Simulation summary

| compound | symmetry | system | experiment | method | remark | E$_{f}$ [eV per atom] |
|---|---|---|---|---|---|---|
| monoclinic MoSe$_{2}$ | C2/m | - | MoSe2 (P63/mmc): formation enthalpy = -234.4 kJ/mol (298 K, fluorine combustion calorimetry) | DFT (LDA) | - | -0.6 |
| rhombohedral MgO$_{3}$Ti | R-3c | - | MgO3Ti (geikielite, rhombohedral, R-3): formation enthalpy = -1573 kJ/mol (298 K) | DFT-PBEsol | - | -2.9 |
| tetragonal H$_{4}$Na$_{2}$Ni | I4/mmm | - | - | DFT-PBEsol | - | -0.2 |
| monoclinic AgAu$_{2}$Pd$_{4}$ | C2/c | - | - | DFT (LDA) | doubtful: it includes the strain energy of another functional's geometry | 0.0 |
| monoclinic LiMg$_{8}$Pd$_{2}$Pt$_{4}$Zn | P2/m | - | - | hybrid DFT (HSE06) | - | -0.8 |
| orthorhombic Fe$_{3}$MnNi$_{8}$ | Fmmm | - | - | DFT (r2SCAN) | - | -0.1 |
| CdP2 | R3m | - | - | rSCAN | doubtful: it includes the strain energy of another functional's geometry | 0.1 |
| TiAl3-type Pt$_{3}$V | - | - | formation enthalpy = -0.284 eV/atom (direct synthesis calorimetry at 1473 K) | OFR2 | - | -0.5 |
| tetragonal NiPt$_{2}$Ta | I4/mmm | - | - | DFT-PBEsol | - | -0.7 |
| monoclinic La$_{3}$LuSSeTe$_{2}$ | Pm | - | - | DFT (r2SCAN) | doubtful: it includes the strain energy of another functional's geometry | -2.0 |
| Al3GaNPAs2 | Cm | - | - | hybrid DFT (HSE06) | doubtful: it includes the strain energy of another functional's geometry | -0.6 |
| trigonal GaLaO$_{6}$W | P312 | - | - | RPA@r2SCAN | - | -2.6 |
| orthorhombic FePbSn | Ima2 | in the ferromagnetic phase | - | hybrid DFT (HSE06) | - | 0.2 |
| URhGa<sub>5</sub> | #123 | - | - | DFT (r2SCAN) | - | -0.5 |
| monoclinic As$_{4}$Cl$_{4}$S$_{2}$SeTe | Cm | - | - | r2SCAN+D3(BJ) | - | -0.4 |
| Nb3TiSi2Sn2 | P-3m1 | P-3m1 order with 5% unlike pairs | - | AM05 | doubtful: it includes the strain energy of another functional's geometry | -0.3 |
| tetragonal AuPSr | I-4m2 | - | - | DFT-PBEsol | - | -0.9 |
| monoclinic NbO$_{6}$VZn | Cm | - | - | RPA@r2SCAN | - | -2.3 |
| monoclinic Pt$_{3}$SnTe$_{8}$ | C2/m | - | - | rev-vdW-DF2 | - | -0.3 |
| orthorhombic FeGaZn | Pmmm | - | - | rMS-RPBEl | doubtful: it includes the strain energy of another functional's geometry | 0.0 |
| CF2OS | P21/c | - | - | r2SCAN+D3(BJ) | - | -1.1 |
| Zr3Ru4Ge4 | Immm | - | - | DFT (r2SCAN) | - | -0.7 |
| tetragonal Mo$_{3}$Ti$_{5}$ | P4/mmm | - | - | DFT-PBEsol | doubtful: it relaxed to a cell whose proportions differ from the given one's by over 8% | -0.1 |
| tetragonal AgCaTe$_{2}$ | P4/mmm | - | - | WC | - | -0.7 |
| Na6O2ClBr | Cmmm | - | - | MACE-MPA-0 (machine-learned potential) | doubtful | -1.5 |
| cubic LiOsSnTa | F-43m | - | - | hybrid DFT (HSE06) | - | -0.4 |
| Hg<sub>4</sub>Sn<sub>4</sub>Te<sub>3</sub>Se<sub>5</sub> | Cmm2 | - | - | DFT (LDA) | doubtful: it includes the strain energy of another functional's geometry | -0.2 |
| tetragonal Al$_{2}$O$_{6}$SrZr | P4/mmm | - | - | MACE-MPA-0 (machine-learned potential) | - | -3.0 |
| tetragonal Ba$_{2}$FeS$_{6}$Sr | I4/m | - | - | DFT (r2SCAN) | - | -1.3 |
| orthorhombic ordered Sn$_{0.4}$Ge$_{0.6}$Se$_{0.4}$Te$_{0.6}$ | Imm2 | - | - | hybrid DFT (HSE06) | - | -0.2 |
| orthorhombic AgAu$_{2}$Cd$_{2}$MgY$_{3}$ | Amm2 | 33% unlike-species pairs, Amm2 ordering | - | DFT-PBEsol | - | -0.6 |
| triclinic ordered Sr$_{0.5}$Ca$_{0.5}$Si$_{2}$O$_{5}$ | P1 | - | - | MACE-MPA-0 (machine-learned potential) | doubtful | -3.0 |